Task: estimate the PET-OMat-S (machine-learned potential) result for Ni3AuAl2 (space group P6/mmm) (remark: without LO-TO splitting).
Answer: highest phonon wavenumber at q = 0 (without LO–TO splitting) 370 cm^-1

Task: estimate the r2SCAN+rVV10 result for C14H24N2NiO15P4 (space group C2/c) (at 0.5 GPa) (remark: without LO-TO splitting).
Answer: highest phonon wavenumber at q = 0 (without LO–TO splitting) 3422 cm^-1

Task: estimate the MACE-MPA-0 (machine-learned potential) result for Mn4Ni5 (space group I4/mmm) (remark: not the ground state; without LO-TO splitting).
Answer: highest phonon wavenumber at q = 0 (without LO–TO splitting) 224 cm^-1

Q: What does PBEsol give for GaBN2 (space group R3m) (remark: without LO-TO splitting)?
A: The highest phonon wavenumber at q = 0 (without LO–TO splitting) is 1168 cm^-1.

Q: What does PET-OMat-S (machine-learned potential) give for NbMo5 (space group Cmmm) (remark: without LO-TO splitting)?
A: The highest phonon wavenumber at q = 0 (without LO–TO splitting) is 255 cm^-1.

Task: estimate the PET-OMAD-S (machine-learned potential) result for Ga5PAs3Sb (space group Imm2) (remark: without LO-TO splitting).
Answer: highest phonon wavenumber at q = 0 (without LO–TO splitting) 332 cm^-1

Q: What does PBEsol give for Ti3Pt (space group Cmcm) (remark: without LO-TO splitting)?
A: The highest phonon wavenumber at q = 0 (without LO–TO splitting) is 278 cm^-1.

Task: estimate the PBEsol result for rocksalt rubidium fluoride (space group Fm-3m) (-2% uniaxial strain along [110]) (remark: without LO-TO splitting).
Answer: highest phonon wavenumber at q = 0 (without LO–TO splitting) 155 cm^-1
As measured, unstrained RbF (Fm-3m) has a highest zone-centre phonon of 156 cm⁻¹ (far-infrared reflection).

Task: estimate the LDA result for FeNi4 (space group I4/m) (remark: without LO-TO splitting).
Answer: highest phonon wavenumber at q = 0 (without LO–TO splitting) 279 cm^-1

Q: What does LDA give for ZrPo (space group P63/mmc) (+0.5% uniaxial strain along [1-100]) (remark: without LO-TO splitting)?
A: The highest phonon wavenumber at q = 0 (without LO–TO splitting) is 174 cm^-1.

Q: What does PBEsol give for PbGe7 (space group P-4m2) (remark: without LO-TO splitting)?
A: The highest phonon wavenumber at q = 0 (without LO–TO splitting) is 269 cm^-1.

Task: estimate the PET-OMat-S (machine-learned potential) result for ScIn3C3 (space group P63/mmc) (remark: without LO-TO splitting).
Answer: highest phonon wavenumber at q = 0 (without LO–TO splitting) 597 cm^-1

Task: estimate the MACE-MPA-0 (machine-learned potential) result for Nd2InNO3 (space group I4mm) (remark: without LO-TO splitting).
Answer: highest phonon wavenumber at q = 0 (without LO–TO splitting) 616 cm^-1

Task: estimate the r2SCAN+D3(BJ) result for scandium orthoaluminate (space group P21/m) (remark: without LO-TO splitting).
Answer: highest phonon wavenumber at q = 0 (without LO–TO splitting) 821 cm^-1

Q: What does PBEsol give for Cs2PbCl2At2 (space group I4/mmm) (remark: without LO-TO splitting)?
A: The highest phonon wavenumber at q = 0 (without LO–TO splitting) is 138 cm^-1.

Q: What does PBEsol give for TiSi (space group Cmmm) (remark: without LO-TO splitting)?
A: The highest phonon wavenumber at q = 0 (without LO–TO splitting) is 365 cm^-1.

Q: What does vdW-DF-C09 give for LiNbSe3 (space group R-3) (remark: without LO-TO splitting)?
A: The highest phonon wavenumber at q = 0 (without LO–TO splitting) is 305 cm^-1.

Q: What does PET-OMat-S (machine-learned potential) give for Zn4NiCuGa2 (space group P4/mmm) (remark: without LO-TO splitting)?
A: The highest phonon wavenumber at q = 0 (without LO–TO splitting) is 227 cm^-1.

Task: estimate the PET-OMat-S (machine-learned potential) result for LaNiPd3In (space group R3m) (remark: without LO-TO splitting).
Answer: highest phonon wavenumber at q = 0 (without LO–TO splitting) 246 cm^-1

Q: What does PBEsol give for CuSnSb2 (space group I-42d) (remark: without LO-TO splitting)?
A: The highest phonon wavenumber at q = 0 (without LO–TO splitting) is 213 cm^-1.

Task: estimate the r2SCAN+rVV10 result for C10ZnMn2O10 (space group P-1) (remark: without LO-TO splitting).
Answer: highest phonon wavenumber at q = 0 (without LO–TO splitting) 2130 cm^-1

Q: What does PET-MAD-S 1.6 (machine-learned potential) give for In2Ga2Al3Sb7 (space group R3m) (remark: without LO-TO splitting)?
A: The highest phonon wavenumber at q = 0 (without LO–TO splitting) is 319 cm^-1.

Task: estimate the WC result for SiSn (space group P63mc) (remark: without LO-TO splitting).
Answer: highest phonon wavenumber at q = 0 (without LO–TO splitting) 347 cm^-1

Task: estimate the PBEsol result for La3ZnN (space group P4/mmm) (remark: without LO-TO splitting).
Answer: highest phonon wavenumber at q = 0 (without LO–TO splitting) 369 cm^-1

Task: estimate the PBEsol result for GdCr2Ge2 (space group I4/mmm) (remark: without LO-TO splitting).
Answer: highest phonon wavenumber at q = 0 (without LO–TO splitting) 290 cm^-1

Task: estimate the EAM (force field) result for FeCo8 (space group I4/mmm) (remark: without LO-TO splitting).
Answer: highest phonon wavenumber at q = 0 (without LO–TO splitting) 269 cm^-1

Task: estimate the PBEsol result for Sc2InGaO6 (space group R3) (remark: without LO-TO splitting).
Answer: highest phonon wavenumber at q = 0 (without LO–TO splitting) 634 cm^-1

Q: What does WC give for NbAg7 (space group Fm-3m) (remark: without LO-TO splitting)?
A: The highest phonon wavenumber at q = 0 (without LO–TO splitting) is 204 cm^-1.

Task: estimate the MACE-MPA-0 (machine-learned potential) result for Li5IrO4 (space group C2/m) (remark: without LO-TO splitting).
Answer: highest phonon wavenumber at q = 0 (without LO–TO splitting) 541 cm^-1

Q: What does PBEsol give for HgPbSTe (space group R3m) (remark: without LO-TO splitting)?
A: The highest phonon wavenumber at q = 0 (without LO–TO splitting) is 193 cm^-1.

Task: estimate the PBEsol result for BaRh2S6 (space group P-31m) (remark: without LO-TO splitting).
Answer: highest phonon wavenumber at q = 0 (without LO–TO splitting) 294 cm^-1

Task: estimate the HSE06 result for Mo3Ru2Ni (space group P-6m2) (remark: without LO-TO splitting).
Answer: highest phonon wavenumber at q = 0 (without LO–TO splitting) 257 cm^-1